{"compound": "β-NaFeO2-type zinc germanium dinitride", "method": "HSE06", "computed energy gap [eV]": 3.27, "measured": "band gap 3.4 eV (beta-NaFeO2-type orthorhombic, powder, UV-vis diffuse reflectance)"}
{"compound": "ReWS3Se", "space_group": "P3m1", "method": "PBE", "magnetic moment per atom [μ_B/atom]": 0.00}
{"compound": "CdGeZn2Sn2O8", "space_group": "C2/m", "method": "SevenNet-0 (machine-learned potential)", "incompressibility [GPa]": 118}
{"compound": "WMo3N4", "space_group": "P-3m1", "system": "neutral O interstitial, 32-atom cell", "method": "LDA", "density of electronic states g(E) within roughly 0.4 eV on either side of the Fermi level [states/eV per atom]": 0.400}
{"compound": "SbBr3", "space_group": "C2/m", "system": "sheet, 2 layers", "method": "r2SCAN", "electron affinity [eV]": 4.18}
{"compound": "Rb2SnF6", "space_group": "P-3", "system": "neutral F vacancy, 27-atom cell", "method": "HSE06@PBE", "computed maximum gap around the Fermi energy [eV]": 4.097, "computed electronic gap between occupied and empty levels [eV]": 1.767, "cell spin magnetic moment [Bohr magnetons]": 1, "largest local spin magnetic moment μ_spin [Bohr magnetons]": 0.259}
{"compound": "palladium monosilicide (PdSi)", "space_group": "Pmmn, no. 59", "system": "(001) facet, 10.0 Å thick film", "method": "r2SCAN+rVV10", "density of electronic states g(E) within roughly 0.2 eV on either side of the Fermi level [states/eV per atom]": 0.199}
{"compound": "In2GaAl2P5", "space_group": "R3m", "system": "(11-20) surface, 6.0 Å film", "method": "PET-MAD-S 1.6 (machine-learned potential)", "specific surface energy [J/m2]": 0.87}
{"compound": "L12 Ni3Pt (111) surface", "system": "4.2 Å thick film", "method": "LDA", "density of electronic states g(E) within roughly 0.2 eV on either side of the Fermi level [states/eV per atom]": 2.005, "spin polarization P close to the Fermi level [%]": -74.60, "largest local spin magnetic moment μ_spin [Bohr magnetons]": 0.728}
{"compound": "Ge2SiC", "space_group": "P3m1", "system": "neutral Si interstitial, 36-atom cell", "method": "SCAN", "density of electronic states g(E) within roughly 0.4 eV on either side of the Fermi level [states/eV per atom]": 0.180}
{"compound": "tetradymite-type Bi2Se2Te", "system": "atomically thin sheet, 1 monolayer", "method": "PBE+D3(BJ)", "average distance from each atom to its closest neighbor [Å]": 2.941, "height difference Δz between the highest and lowest atoms [Å]": 7.320, "a-axis lattice constant [Å]": 4.199}
{"compound": "SnO2", "space_group": "P3221", "system": "(0001) surface, 6.3 Å film", "method": "PBEsol", "electron affinity [eV]": 6.37, "measured": "SnO2 (P42/mnm): electron affinity 4.8 eV"}
{"compound": "TiSi", "system": "(010) film, about 10 Å thick, with Hf for the outermost Ti", "method": "LDA", "average distance from each atom to its closest neighbor [Å]": 2.606, "height difference Δz between the highest and lowest atoms [Å]": 8.705, "shortest interatomic distance between a substituted site and the remainder of the film [Å]": 2.613}
{"compound": "SnVTiS6", "space_group": "Cm, no. 8", "system": "atomically thin sheet, 1 monolayer", "method": "PBE+D3(BJ)", "work function [eV]": 5.88}
{"compound": "Sn3Ge6SeS5Te3", "space_group": "P31m, no. 157", "method": "PBE", "conduction-band effective mass [m0]": 0.32}
{"compound": "4H-Ag", "space_group": "P63/mmc", "method": "LDA", "volume per atom [Å^3/atom]": 16.0, "measured": "volume 18.04 Å³/atom (diffraction)"}